formula; symmetry; case; method; remark; result; expt.
Gd2O2Se; P-3m1, #164; -; GGA-PBEsol; -; "lattice constant a 3.854 Å; lattice constant c 6.817 Å; density 8.057 g/cm³; mean distance to the nearest neighbour 2.431 Å; shortest distance between two atoms 2.295 Å"; a = 3.891, c = 6.883 Å (single crystal, single-crystal diffraction)
(100)-oriented GaIn4PAs4 surface; I-4m2, #119; 6.3 Å thick film; GGA-PBEsol; -; ionization potential 4.92 eV; -
scandium iron germanide ScFeGe; P31m, #157; neutral germanium monovacancy (V_Ge) (next to 6 Fe and 3 Sc), calculated in a cell of 27 atoms; GGA-PBE; -; "density of states within about 0.4 eV of the Fermi level 0.882 states/eV per atom; spin polarisation near the Fermi level -38.44 %; net spin moment of the cell 16.59 μB; largest spin moment on one atom 2.082 μB"; -
(11-20)-oriented In3PSb2 surface; P3m1, #156; 9.1 Å thick film; GGA-PBE; -; surface energy 0.34 J/m2; -
(110)-oriented chalcopyrite GaCuSe2 surface; -; 5.9 Å thick film; GGA-PBEsol; -; "mean distance to the nearest neighbour 2.367 Å; distance between the film's outermost nuclei 4.560 Å; shortest distance between two atoms 2.333 Å"; -
SnSi5C2; P-42m, #111; -; GGA-PBEsol; doubtful: the cell and its end members may not have kept one structure; energy of mixing from Sn3Si5 and Si5C3 in the P-43m structure 208.2 meV/atom; -
tantalum titanium carbide Ta2TiC3; Immm, #71; (001) facet, 14.1 Å thick film; MACE-MPA-0 (machine-learned potential); -; surface energy 3.18 J/m2; -
SnHfS2Se2; P2/m, #10; -; SevenNet-0+D3(BJ) (machine-learned potential); -; "shear modulus (Hill average) 16.82 GPa; Young's modulus (Hill average) 43.31 GPa; Poisson's ratio (Hill average) 0.287"; -